At the HSE level, Bi6IrO12 in No. 148 shows a computed least direct gap of 1.57 eV and a computed band gap with spin-orbit coupling of 1.36 eV.
According to r2SCAN+rVV10, SrNb2O4 in No. 57 has a computed least direct gap of 1.64 eV.
At the r2SCAN+rVV10 level, Ruddlesden-Popper Ba2ZrO4 in I4/mmm shows a computed least direct gap of 3.76 eV.
At the HSE level, CdNbO3Cl in No. 62 shows a computed least direct gap of 5.16 eV.
At the HSE level, SrSiO3 (strontium metasilicate) in No. 166 shows a computed least direct gap of 6.71 eV.
At the r2SCAN+U+rVV10 level, Na3NbO4 in Pmn21 shows a computed least direct gap of 4.73 eV.
According to HSE, ZrSnO4 in No. 65 has a computed least direct gap of 3.96 eV, a density of 6.10 g/cm³ and an energy above competing phases of 35 meV/atom.
At the HSE level, hexagonal strontium monoaluminate in No. 173 shows a computed least direct gap of 5.83 eV. Measurements on SrAl2O4 (P21) find an optical gap of 6.5 eV (onset of fundamental absorption in VUV spectra).
At the r2SCANh level, Cu2CdSiTe3S in No. 8 shows a computed least direct gap of 1.34 eV, a computed band gap with spin-orbit coupling of 1.25 eV, a density of 5.56 g/cm³ and an energy above competing phases of 34 meV/atom.
According to r²SCAN, wurtzite cadmium(II) selenide in No. 186 has a computed least direct gap of 1.11 eV. In experiments on CdSe (P63mc), the band gap is 1.7 eV (bulk).
According to HSE, LiMgP in No. 215 has a computed least direct gap of 2.28 eV.
According to HSE, Cd3Nb2O8 in No. 64 has a computed least direct gap of 4.74 eV, a density of 5.70 g/cm³ and an energy above competing phases of 40 meV/atom.
According to HSE, rock salt strontium polonide has a computed least direct gap of 2.34 eV and a computed band gap with spin-orbit coupling of 1.42 eV.
According to PBE0, K3HoSi2O7 in No. 193 (remark: 4f levels left out) has a computed least direct gap of 6.08 eV and a computed band gap with spin-orbit coupling of 6.08 eV.
At the HSE level, Ba2Cu2CoO2S2 in No. 139 shows a computed least direct gap of 2.36 eV.
According to HSE, SrH2Cl4 in No. 43 has a computed least direct gap of 6.95 eV and a computed band gap with spin-orbit coupling of 6.93 eV.
According to HSE, CaO (burnt lime) has a computed least direct gap of 5.73 eV, a density of 3.37 g/cm³ and an energy above competing phases of -919 meV/atom. In experiments on it, the smallest direct gap is 6.88 eV (NaCl structure, 2 K, at X) and the density is 3.3 g/cm³ (lime, cubic).
According to r2SCANh, wolframite InTaO4 in P2/c has a computed least direct gap of 5.37 eV, a computed band gap with spin-orbit coupling of 5.17 eV, a density of 8.30 g/cm³ and an energy above competing phases of -64 meV/atom.
At the HSE level, MgCdZn2Te4 in No. 121 shows a computed least direct gap of 2.24 eV.
At the HSE level, SbSiTe3 in No. 148 shows a computed least direct gap of 0.92 eV. Measurements on it find a band gap of 0.6 eV (powder, optical absorption edge).
At the HSE level, ScInS3 in No. 141 shows a computed least direct gap of 2.45 eV, a computed band gap with spin-orbit coupling of 2.43 eV, a density of 3.63 g/cm³ and an energy above competing phases of 23 meV/atom.
At the HSE level, InGa3Te4 in P63mc shows a computed least direct gap of 1.19 eV.
At the HSE level, Sc2SiI2 in R-3m shows a computed least direct gap of 1.06 eV.
According to HSE, Ag25Bi3O18 in P-3 has a computed least direct gap of 1.15 eV.